Formula, Space group, System, measured, Theory, Result
RuHfSr2O6, "I4/m, #87", -, -, optB88-vdW, magnetic moment 0.20 μB/atom
alpha-PbCsBr3, -, +3% [110] uniaxial strain, unstrained PbCsBr3 (Pm-3m): volume = 40.45 Å³/atom (diffraction), PBE+D3(BJ), average volume per atom 42.3 Å^3/atom